Calculated properties

Task: estimate the SevenNet-l3i5 (machine-learned potential) result for Mg2GeSiO6 (space group Cc) (remark: without LO-TO splitting).
Answer: top zone-centre optical mode 977 cm⁻¹

Task: estimate the DFT-PBE result for Ruddlesden-Popper barium orthoplumbate.
Answer: atomic volume 18.5 A^3/atom
Measurements on it find a volume of 17.44 Å³/atom (diffraction).

Task: estimate the RPBE result for Ba2HfZrO6 (space group Fm-3m).
Answer: harmonic average of the effective mass of holes over crystal directions 1.216 m0

Q: What does SevenNet-0 (machine-learned potential) give for BaSr2Zr3O9 (space group P-3m1) (remark: without LO-TO splitting)?
A: The top zone-centre optical mode is 801 cm⁻¹.

Q: What does DFT-PBE give for BaCaTi2O6 (space group P4/mmm) (+4.5% biaxial strain in the (110) plane)?
A: The atomic volume is 13.2 A^3/atom.

Task: estimate the DFT (LDA) result for ordered PbS0.5Se0.5 (space group R-3m).
Answer: atomic volume 26.3 A^3/atom

Task: estimate the DFT-PBEsol result for silicon dioxide (SiO2) (space group I41/amd) (-1.6% uniaxial strain along [100]).
Answer: atomic volume 8.6 A^3/atom
Experimentally, unstrained SiO2 (P3221) has a volume of 12.56 Å³/atom (diffraction).

Task: estimate the DFT-PBEsol result for MoSb2 (space group Pnnm) (+1.6% biaxial strain in the (001) plane, other dimensions held).
Answer: mean nearest-neighbour distance 2.713 Å and shortest Sb–neighbor distance in the first coordination shell 2.713 Å

Q: What does DFT-HSE06 give for a sheet of SnSSe?
A: The calculated E_g (direct) is 2.200 eV.

Task: estimate the DFT-PBE result for MgAl4 (space group I4/mmm).
Answer: ρ_calc 2.496 g/cm^3, mean nearest-neighbour distance 2.867 Å, unit-cell edge length a 2.928 Å, cell parameter along the c axis 20.52 Å and average distance from the Mg site to its 12 nearest neighbors 2.980 Å

Q: What does PBE+D3(BJ) give for TiMoS2Te2 (space group P-6m2) (+0.75% biaxial strain in the (0001) plane)?
A: The ε_⊥ (normal to the (0001) plane) is -0.452 %.

Task: estimate the LAK result for a sheet of WMo3SSe7 (+1% biaxial strain in its plane) (remark: doubtful).
Answer: VBM depth below vacuum 5.69 eV